Calculated properties

trigonal CaSn2S3 in P-3m1 / r²SCAN / ΔHf -1.05 eV/atom
ZrMoSi6 in P4/mmm / MACE-MPA-0 (machine-learned potential) / ΔHf 0.00 eV/atom
monoclinic ZrPbTeSe6 in Cm / GGA-PBEsol / ΔHf -0.45 eV/atom
BaMg3Se4 in P63/mmc / optB88-vdW / ΔHf -1.42 eV/atom
rhombohedral LaFeCo2 in R-3m / SevenNet-0 (machine-learned potential) / ΔHf -0.05 eV/atom
orthorhombic Ti2VMoN2 in Imm2 / GGA-PBEsol / ΔHf -1.07 eV/atom
cubic TiTaMo2 in F-43m / rVV10 / ΔHf -0.06 eV/atom
RbRhTe2 in P-3m1 / PET-MAD-S 1.6 (machine-learned potential) / ΔHf -0.74 eV/atom
Ti2TaW3 in P3m1 / GGA-PBEsol / ΔHf -0.06 eV/atom
tetragonal Pt2Al3 in I4/mmm / PET-OMat-S (machine-learned potential) / ΔHf -0.82 eV/atom [expt.: Pt2Al3 (P-3m1): formation enthalpy -475 kJ/mol (quoted from the de Boer and Pretorius compilations)]
orthorhombic InGa5PAs5 in Pmm2 / GGA-PBEsol / ΔHf -0.29 eV/atom
trigonal NbMo3Se2Te6 in P3m1 / BEEF-vdW / ΔHf -0.37 eV/atom
MnPdPt2O6 in Cmmm / r2SCAN+rVV10 (remark: not the ground state) / ΔHf -1.00 eV/atom
monoclinic Y4Zr3TaAs4 in C2/m / r²SCAN / ΔHf -1.09 eV/atom
rhombohedral SrHfO3 in R-3c / WC / ΔHf -3.68 eV/atom [expt.: SrHfO3 (Pnma): formation enthalpy -426.26 kcal/mol (298 K)]
tetragonal CuAl3As2Te2 in P-4m2 / r2SCAN+D3(BJ)-ATM / ΔHf -0.49 eV/atom